{"compound": "rock-salt BaTe", "space_group": "Fm-3m", "system": "-1.5% (001) biaxial strain", "method": "PET-MAD-S 1.6+D3(BJ) (machine-learned potential)", "cell volume per atom [Å^3/atom]": 41.7, "experimental value": "unstrained BaTe (Fm-3m): volume = 42.62 Å³/atom (diffraction)"}
{"compound": "orthorhombic PbHg2ZnTe4", "space_group": "Pmm2", "method": "DFT (r2SCAN)", "cell volume per atom [Å^3/atom]": 36.2}
{"compound": "zinc-blende BeSe", "space_group": "F-43m", "system": "-1.2% biaxial strain in the (111) plane", "method": "DFT-PBEsol", "cell volume per atom [Å^3/atom]": 16.5}
{"compound": "orthorhombic In3SbTe2", "space_group": "Immm", "method": "DFT (r2SCAN)", "cell volume per atom [Å^3/atom]": 29.4}
{"compound": "orthorhombic TiWGe2Si2", "space_group": "F222", "method": "AM05", "cell volume per atom [Å^3/atom]": 14.3}
{"compound": "trigonal ordered HgSn2Se2.5Te0.5", "space_group": "P3m1", "method": "DFT (r2SCAN)", "cell volume per atom [Å^3/atom]": 26.7}
{"compound": "loellingite FeAs2", "method": "SevenNet-0 (machine-learned potential)", "cell volume per atom [Å^3/atom]": 15.3, "experimental value": "volume = 15.19 Å³/atom (diffraction)"}
{"compound": "Al2BiSbTe4", "space_group": "P2/m", "system": "at 3 GPa", "method": "TM", "cell volume per atom [Å^3/atom]": 25.4}
{"compound": "tetragonal YRu2GaSi", "space_group": "I4mm", "method": "MACE-MPA-0 (machine-learned potential)", "cell volume per atom [Å^3/atom]": 17.7}
{"compound": "fluorite-type SrCl2", "space_group": "Fm-3m", "method": "DFT (r2SCAN)", "cell volume per atom [Å^3/atom]": 28.5, "experimental value": "volume = 28.23 Å³/atom (diffraction)"}
{"compound": "monoclinic ordered Cd0.25Hg0.25Zn0.5Te0.25Se0.75", "space_group": "Cm", "method": "Stillinger-Weber (force field)", "cell volume per atom [Å^3/atom]": 26.7}
{"compound": "monoclinic MgPb4Te4Se", "space_group": "C2/m", "method": "PET-OMAD-S (machine-learned potential)", "cell volume per atom [Å^3/atom]": 30.8}
{"compound": "orthorhombic Ag5Zn", "space_group": "Pmmm", "method": "DFT (LDA)", "cell volume per atom [Å^3/atom]": 15.6}
{"compound": "stannite-type Cu2HgSnSe4", "system": "+0.5% axial strain in the [110] direction", "method": "HISS", "cell volume per atom [Å^3/atom]": 24.6, "experimental value": "unstrained Cu2HgSnSe4 (I-42m): volume = 24.25 Å³/atom (diffraction)"}
{"compound": "rhombohedral ordered ZnGa1.5Al0.5O4", "space_group": "R-3m", "method": "SevenNet-0 (machine-learned potential)", "cell volume per atom [Å^3/atom]": 10.5}
{"compound": "orthorhombic Al5NAs4", "space_group": "Imm2", "method": "hybrid DFT (HSE06)", "cell volume per atom [Å^3/atom]": 19.7}